crystal & space group & case & observed & functional & remark & result \\
\hline
MgLa2Y & P4mm & +1.6% biaxial strain in the (001) plane & - & r2SCAN & without LO-TO splitting & highest zone-center phonon 209 cm⁻¹ \\
S4 Sc2 Sn1 & C2/m & - & - & HSE06 & - & electron effective mass 0.39 electron masses \\
wolframite-type scandium tantalate & - & under uniaxial strain of -3% in the [010] direction, other dimensions fixed & - & r2SCAN & - & lowest optical phonon at the zone centre (negative if imaginary) 119.2 cm⁻¹; mean electronic relative permittivity 4.692; long-wavelength refractive index (mean over directions) 2.166 \\
TaRu3Co2 & P-6m2 & - & - & rMS-RPBEl & - & formation energy 0.19 eV per atom \\
Ge2 Mg1 O6 Sn1 & R3 & - & - & r2SCAN+rVV10 & without LO-TO splitting & highest zone-center phonon 682 cm⁻¹ \\
Ag3In & P-6m2 & on the lattice of Ag3Al & - & LDA & - & calculated band gap 0.00 eV \\
Ge1 Mg4 O8 Si1 & F-43m & - & - & LDA & - & calculated band gap 3.99 eV \\
Ag1 Al3 Si2 Zr3 & P-62m & - & - & HSE06 & - & density of states within about 0.2 eV of the Fermi level 0.421 states/eV per atom \\
Ag3 Ga1 In2 Te6 & C2 & - & - & r2SCAN & - & calculated band gap 0.21 eV \\
Ag1 Ca1 I1 S1 & R-3m & - & - & LDA & without LO-TO splitting & highest zone-center phonon 294 cm⁻¹ \\
Lu1 N3 W1 & P2_1/m & - & - & PBEsol & - & transverse speed of sound in a polycrystal 2.218 km/s; elastic Debye temperature 300.5 K \\
ordered Sn0.25Si0.75 & Pmmn & -1.5% uniaxial deformation along [010] & - & WC & - & volume 23.4 Å³ per atom \\
S2 Se4 Sn3 & P-3m1 & - & - & HSE06+D3 & - & lattice constant a 3.758 Å; lattice constant c 18.75 Å; density 5.328 g/cm³; mean distance to the nearest neighbour 2.642 Å; shortest distance from S to its first shell of neighbours 2.592 Å; longest distance from S to its first shell of neighbours 2.592 Å \\
Ge1 Pt3 Si1 & Cmcm & - & - & r2SCAN & - & density of states within about 0.4 eV of the Fermi level 0.351 states/eV per atom; highest zone-centre vibration of the computed cell 359.0 cm⁻¹; energy of mixing from Pt3Ge2 and Pt3Si2 in the Cmcm structure -15.18 meV/atom \\
ordered Ta0.25Nb0.75S2 & R3m & - & - & r2SCAN+D3(BJ) & - & volume 19.5 Å³ per atom \\
As4 Ge1 Hf1 Sn2 & Cm & - & - & PET-MAD-S 1.6 (machine-learned potential) & - & formation energy 0.01 eV per atom \\
As1 Ba1 Ni1 & P-6m2 & - & - & r2SCAN & without LO-TO splitting & highest zone-center phonon 222 cm⁻¹ \\
Co1 In1 Sb1 & F-43m & - & - & r2SCAN & - & calculated band gap 0.00 eV \\
C54 titanium disilicide & - & under biaxial strain of -0.8% in the (100) plane & unstrained TiSi2 (face-centred orthorhombic, Fddd): band gap = 0 eV (a metal, no gap) & HSE06 & - & calculated band gap 0.00 eV \\
TiW2RuN4 & P-3m1 & - & - & r2SCAN+SOC & - & formation energy -0.51 eV per atom \\
La1 Mg1 & P4/nmm & - & La1 Mg1 (Pm-3m): volume = 31.29 Å³/atom (diffraction) & MACE-MPA-0 (machine-learned potential) & - & volume 30.7 Å³ per atom \\
Cd3Zn2Se2Te3 & R3m & -0.75% biaxial strain in the (0001) plane & - & r2SCAN & without LO-TO splitting & highest zone-center phonon 218 cm⁻¹ \\
3R beta-CuCNS & R3m & - & CuCNS (rhombohedral beta-CuCNS, R3m): smallest direct gap = 3.84 eV (film, UV-vis absorption) & HLE17 & - & calculated smallest direct gap 3.996 eV \\
pyrochlore-type scandium disilicate & - & at a pressure of 2 GPa & Sc2Si2O7 (C2/m) at ambient pressure: volume = 11.47 Å³/atom (diffraction) & PET-OMAD-S+D3(BJ) (machine-learned potential) & - & volume 8.9 Å³ per atom \\
Ba4 I4 S3 Se1 & C2 & - & - & HSE06 & - & highest zone-centre vibration of the computed cell 501.9 cm⁻¹; energy of mixing from BaSI and BaSeI in the C2/m structure 4.585 meV/atom \\
WNbFe & Imma & - & - & r2SCAN & - & volume 15.1 Å³ per atom \\
Al1 As1 Ga2 Sb2 & Imm2 & - & - & TASK & doubtful & electron effective mass 0.24 electron masses \\
Ni2Ga2Al & P-3m1 & +1% biaxial strain in the (0001) plane & - & SOGGA & - & volume 13.5 Å³ per atom \\
ZrRh2Au & P4/mmm & - & - & r2SCAN & - & density of states within about 0.2 eV of the Fermi level 0.799 states/eV per atom; mean Fermi velocity 3.260 10⁵ m/s \\
H4 Lu1 Y1 & P4/nmm & superlattice with 2/2 periodicity & - & r2SCAN+D3(BJ)-ATM & - & volume 10.9 Å³ per atom \\
Fr1 Ga1 O2 & I-42d & - & - & HSE06 & - & elastic constant C13 58.84 GPa; elastic constant C33 85.49 GPa; elastic constant C44 39.48 GPa; Poisson's ratio (Hill average) 0.312; longitudinal speed of sound in a polycrystal 3.956 km/s; transverse speed of sound in a polycrystal 2.069 km/s \\
Ag1 Hg2 In1 Se4 & I-42m & under biaxial strain of -3% in the (001) plane & - & r2SCAN & - & energy relative to the unstrained cell 6.213 meV/atom; mean in-plane stress, positive in tension -1.180 GPa \\